Computed values

- cubic GeTe: SG4 ΔE_f -0.11 eV atom⁻¹; vs experiment: GeTe (R3m): formation enthalpy = -49.5 kJ/mol (powder, 298 K)
- WRu2Ni (space group P4/mmm, #123): PBEsol ΔE_f -0.05 eV atom⁻¹
- Nb2PtSi2 (space group Immm, #71): MACE-MPA-0 (machine-learned potential) ΔE_f -0.70 eV atom⁻¹
- TiSi4TaC6 (space group P3m1, #156): PBEsol ΔE_f -0.08 eV atom⁻¹
- ZrPtGe (space group F-43m, #216): TM ΔE_f -0.97 eV atom⁻¹
- Ti3MoRu4 (space group Pmmm, #47): HSE06 ΔE_f -0.66 eV atom⁻¹
- InAl3P3As (space group Pmm2): SCAN (remark: doubtful: it includes the strain energy of another functional's geometry) ΔE_f -0.60 eV atom⁻¹
- YRhH6 (space group R-3m, #166): PBEsol ΔE_f -0.46 eV atom⁻¹
- KCs2F3 (space group I4/mmm): PBEsol ΔE_f -2.39 eV atom⁻¹
- TlGaF6 (space group R-3, #148): BLYP ΔE_f -2.21 eV atom⁻¹
- PtGaSi (space group P4/nmm): optB86b-vdW ΔE_f -0.51 eV atom⁻¹
- Pt5InGe (space group P4/mmm, #123): AM05 ΔE_f -0.40 eV atom⁻¹
- CaHfSb2 (space group R3m, #160): optB86b-vdW (remark: doubtful: it includes the strain energy of another functional's geometry) ΔE_f -0.71 eV atom⁻¹
- W4Te5Se3 (space group Cm): r2SCAN+rVV10+SOC (remark: doubtful: it includes the strain energy of another functional's geometry) ΔE_f -0.24 eV atom⁻¹
- Cr6AlSi (space group P4/mmm, #123): r2SCAN+rVV10 (remark: doubtful) ΔE_f -0.10 eV atom⁻¹
- ZrPtZn (space group P-62m, #189): HSE06 ΔE_f -0.94 eV atom⁻¹
- CdTi2O5 (space group Cmcm): PBEsol ΔE_f -2.55 eV atom⁻¹
- ordered InP0.25As0.25Sb0.5 (space group I-42m, #121): PBEsol+D3(BJ) (remark: doubtful: it includes the strain energy of another functional's geometry) ΔE_f -0.02 eV atom⁻¹
- BaLaH5 (space group C2/c, #15): HSE06 ΔE_f -0.55 eV atom⁻¹
- Ti2WPd (space group P4/mmm): PBEsol ΔE_f -0.37 eV atom⁻¹
- Ge2PN3 (space group P21, #4): SCAN+rVV10 (remark: doubtful: it includes the strain energy of another functional's geometry) ΔE_f 0.27 eV atom⁻¹
- Mg2Sc6N (space group Fm-3m, #225): LDA ΔE_f -0.52 eV atom⁻¹
- YTiInAl (space group P4mm, #99): r2SCAN+D3(BJ)-ATM (remark: not the ground state) ΔE_f -0.36 eV atom⁻¹
- Sr3CaSiGeO8 (space group C2): HSE06 ΔE_f -2.83 eV atom⁻¹